| compound | symmetry | system | theory | result | experiment |
|---|---|---|---|---|---|
| V8CrMo3 | No. 12 | - | PET-MAD-S 1.6 (machine-learned potential) | atomic volume 13.9 A^3/atom | - |
| carbon dioxide phase I | - | uniaxial strain ε = +1.5% along [110] | rev-vdW-DF2 | atomic volume 14.3 A^3/atom | unstrained CO2 (Pa-3): volume 14.82 Å³/atom (150 K, diffraction) |
| Co2Ag2CuIr | C2/m | - | PET-OMat-S (machine-learned potential) | lowest zone-center optical phonon frequency (negative if imaginary) 22.25 cm-1 | - |
| Sn3Si2 | No. 74 | - | DFT (PBEsol) | E_f 0.14 eV/atom | - |
| Nb5Ni | No. 123 | - | PET-OMat-S (machine-learned potential) | G_VRH 22.56 GPa; Young's modulus (Voigt–Reuss–Hill average) 64.89 GPa; elastic stiffness c11 219.2 GPa; elastic stiffness c12 169.1 GPa; elastic stiffness c13 141.8 GPa; elastic stiffness c33 235.5 GPa | - |
| C10H14MgN4O8 | No. 2 | - | r²SCAN+D3(BJ)-ATM | calculated energy gap 3.54 eV | - |
| Si3GeC6 | No. 8 | uniaxial strain ε = -1.2% along [100] | r2SCAN meta-GGA | atomic volume 9.8 A^3/atom | - |
| Pd4Ag5 | No. 71 | (100) in-plane biaxial strain of +1.5% | HSE06 hybrid DFT | average DOS within approximately ±0.2 eV of the Fermi level 0.237 states/eV per atom; elastic strain energy 4.349 meV per atom; average in-plane stress (tensile positive) 2.584 GPa | - |